Q: What does DFT (PBEsol) give for HfZrTiN3 (P3m1)?
A: The density of states N(E) averaged over approximately E<sub>F</sub> ± 0.2 eV is 0.350 states/eV per atom.

Task: estimate the DFT-LDA result for PbTaCa<sub>2</sub>O<sub>6</sub> (#123) (at a pressure of 2.5 GPa).
Answer: cell volume per atom 14.0 Å³ per atom

Q: What does PET-OMAD-S (machine-learned potential) give for Sn<sub>2</sub>CuAg<sub>5</sub> (#25) (under biaxial strain of -3% in the (100) plane)?
A: The strain-induced change in total energy is 12.71 meV per atom and the half-trace of the in-plane stress tensor (compression negative) is -4.218 GPa.

Q: What does PBE+D4 give for ordered AlP<sub>0.5</sub>As<sub>0.5</sub> (#160) (under biaxial strain of -1.2% in the (11-20) plane)?
A: The strain-induced change in total energy is 3.236 meV per atom and the half-trace of the in-plane stress tensor (compression negative) is -2.029 GPa.

Q: What does DFT (PBEsol) give for Fe<sub>4</sub>Mn (#166) (remark: doubtful)?
A: The cell volume per atom is 9.9 Å³ per atom.

Q: What does DFT (PBE) give for B<sub>2</sub>NP (#160) (under biaxial strain of +1% in the (0001) plane)?
A: The strain-induced change in total energy is 2.770 meV per atom and the half-trace of the in-plane stress tensor (compression negative) is 4.908 GPa.

Q: What does DFT (PBE) give for Al<sub>3</sub>Ga<sub>3</sub>NP<sub>5</sub> (#8)?
A: The formation energy from the elements is -0.45 eV per atom.

Q: What does BLYP give for Ga<sub>3</sub>Sc<sub>3</sub>YN<sub>7</sub> (#160)?
A: The hole conductivity effective mass (directional harmonic mean) is 0.608 m₀.

Q: What does DFT (PBEsol) give for Pb<sub>2</sub>Be<sub>2</sub>As<sub>3</sub>P (#160)?
A: The unit cell dimension a is 3.957 Å, the lattice constant c is 39.86 Å, the crystal density is 6.343 g/cm3 and the average nearest-neighbor distance is 2.379 Å.

Q: What does DFT (PBEsol) give for a sheet of NbS<sub>2</sub> (uniaxial strain of +3% in the sheet plane, transverse to the shortest primitive vector, no Poisson relaxation)?
A: The E<sub>vac</sub> − E<sub>F</sub> is 6.13 eV.

Q: What does DFT (PBE) give for AlGaCu<sub>2</sub>Se<sub>4</sub> (#82) ([001] axis strained uniaxially by -1.5%)?
A: The unit cell dimension a is 5.696 Å, the lattice constant c is 11.05 Å, the crystal density is 5.000 g/cm3, the average nearest-neighbor distance is 2.436 Å, the minimum first-shell distance around Se is 2.431 Å and the distance from selenium to the furthest atom in its first coordination sphere is 2.465 Å.

Q: What does HSE06 hybrid DFT give for ZnIn6SiN8 (Pm)?
A: The theoretical energy band gap is 1.12 eV.

Q: What does mBJ give for Al<sub>3</sub>InZn<sub>2</sub>O<sub>8</sub> (#166)?
A: The theoretical minimum vertical band gap is 4.854 eV.

Task: estimate the DFT-LDA result for LiInO (#123).
Answer: cell volume per atom 12.8 Å³ per atom

Task: estimate the rev-vdW-DF2 result for Sn2WMoSe8 (Imm2).
Answer: cell volume per atom 23.0 Å³ per atom

Task: estimate the PBE+D3(BJ) result for W3MoS8 (Pmm2) (remark: doubtful).
Answer: electron band mass 0.60 m₀

Q: What does DFT (PBEsol) give for ordered Hg<sub>0.25</sub>Zn<sub>0.75</sub>S (#6) (under biaxial strain of +1% in the (010) plane) (remark: without LO-TO splitting)?
A: The maximum zone-center phonon frequency (no LO-TO splitting) is 334 1/cm.

When unstrained ZnSe0.5Te0.5 (alloy, F-43m) is measured, the band gap is 2.12 eV.
Task: estimate the HSE06@PBE result for ordered ZnSe<sub>0.5</sub>Te<sub>0.5</sub> (#156) ([0001] axis strained uniaxially by +3%).
Answer: theoretical energy band gap 1.08 eV

Task: estimate the SCAN result for InAg (#156) ([0001] axis strained uniaxially by +0.8%).
Answer: cell volume per atom 20.8 Å³ per atom

Q: What does DFT (PBE) give for TiZr<sub>2</sub>HfN<sub>4</sub> (#25) (+2% strain along the [100] axis, no transverse cell relaxation)?
A: The density of states N(E) averaged over approximately E<sub>F</sub> ± 0.2 eV is 0.294 states/eV per atom, the strain-induced change in total energy is 6.408 meV per atom and the axial stress under uniaxial loading (tensile positive) is 9.003 GPa.

Task: estimate the PET-OMat-S (machine-learned potential) result for Ni<sub>2</sub>CoMn (#47).
Answer: formation energy from the elements -0.02 eV per atom

Task: estimate the PBE+D3(BJ) result for TiSiS<sub>2</sub> (#25).
Answer: formation energy from the elements -0.75 eV per atom

Q: What does SCAN give for θ-Al<sub>2</sub>O<sub>3</sub> (#12) (under biaxial strain of +0.8% in the (001) plane)?
A: The electron band mass is 0.38 m₀.

Q: What does GW (G0W0 from PBE) give for HfZrO4 (P-4m2)?
A: The theoretical minimum vertical band gap is 6.064 eV.

Experimentally, PdSi (Pnma) at ambient pressure has a volume of 14.51 Å³/atom (diffraction).
Q: What does RPBE give for PdSi (#216) (at a pressure of 12 GPa)?
A: The cell volume per atom is 18.6 Å³ per atom.

Task: estimate the r2SCAN meta-GGA result for BiYNa<sub>2</sub>Sb (#129).
Answer: density of states N(E) averaged over approximately E<sub>F</sub> ± 0.2 eV 0.137 states/eV per atom

Task: estimate the r2SCAN meta-GGA result for delta′-NbN.
Answer: density of states N(E) averaged over approximately E<sub>F</sub> ± 0.2 eV 0.176 states/eV per atom, average electron speed at the Fermi level 4.536 10⁵ m/s and ΔE relative to the B1 phase -206.9 meV per atom

Q: What does DFT (PBE) give for GeHf5N8 (I-4) (-1.5% biaxial strain in the (001) plane)?
A: The cell volume per atom is 14.8 Å³ per atom.

Task: estimate the WC result for FeMnW<sub>2</sub> (#123) (remark: doubtful).
Answer: average electron speed at the Fermi level 2.442 10⁵ m/s

Q: What does r2SCAN meta-GGA give for YScTa2O8 (P2) (+2% uniaxial strain along [010], other dimensions held) (remark: doubtful: it includes the strain energy of another functional's geometry)?
A: The strain-induced change in total energy is -0.513 meV per atom.

Task: estimate the PET-OMat-S (machine-learned potential) result for CoNi2B3 (Amm2) (remark: without LO-TO splitting).
Answer: maximum zone-center phonon frequency (no LO-TO splitting) 750 1/cm

Q: What does HSE06@PBE give for Ga<sub>3</sub>YN<sub>4</sub> (#6) (at the lattice parameters of InGa<sub>3</sub>N<sub>4</sub>)?
A: The theoretical energy band gap is 2.58 eV.